Computed values

crystal & space group & case & experiment & functional & result \\
\hline
Zn$_{6}$S$_{3}$SeTe$_{2}$ & P3m1 & - & - & MACE-MPA-0+D3(BJ) (machine-learned potential) & mean atomic volume 22.8 A^3/atom \\
TiHfSr$_{2}$O$_{6}$ & Pmm2 & under biaxial strain of +3% in the (010) plane, other dimensions fixed & - & r²SCAN & strain energy E$_{s}$ 23.81 meV per atom; average in-plane normal stress (+ tensile, − compressive) 9.197 GPa \\
B1 lithium chloride & - & biaxially strained by -2% in the (001) plane & unstrained LiCl (Fm-3m): refractive index = 1.662 (at 589.3 nm, immersion method); unstrained LiCl (NaCl structure, Fm-3m): electronic permittivity = 2.75 (290 K) & GGA-PBEsol & lowest zone-centre optic mode frequency (negative when imaginary) 164.4 cm⁻¹; mean clamped-ion dielectric constant 3.105; directionally averaged long-wavelength refractive index 1.762; birefringence n$_{∥}$ − n$_{⊥}$ relative to the optic axis 0.006 \\
ordered MgS$_{0.25}$Te$_{0.75}$ & P$\bar{4}$m2 & biaxially strained by +1.5% in the (001) plane & - & GW (G₀W₀@PBEsol) & calculated direct band gap 3.235 eV \\